Calculated properties

* Zn4(P2S6)3 in C2/m: r²SCAN+rVV10 density 2.72 g/cc, energy relative to the most stable decomposition products -7 meV per atom, cohesive energy E_c 3.43 eV/atom
* Co2Ge3O8 in Pmn21: r²SCAN+U cell volume per atom 10 Å3/atom
* (211) tetragonal NaGaTe2 surface in I4/mcm: r²SCAN surface energy σ 0.2 J m-2
* BiMoO4 in Pnna: vdW-DF3-opt2 formation energy from the elements -1.8 eV/atom
* Fe4Co5 in I4/mmm: r²SCAN formation energy from the elements -0.1 eV/atom
* triclinic MgP4O6Cl10 in P-1: r²SCAN+rVV10 cell volume per atom 22 Å3/atom [measured: volume = 23.18 Å³/atom (diffraction)]
* orthorhombic Hf3Ni4Ge4 in Immm: r²SCAN blueshift of the highest-frequency Raman-active mode under 1% linear compression 16.7 1/cm
* monoclinic CrV2Te4 in C2/m: Meep, on r²SCAN WGP ER (λ = 193 nm) 23.0 dB, pass-axis transmittance of the wire grid at 193 nm 28 %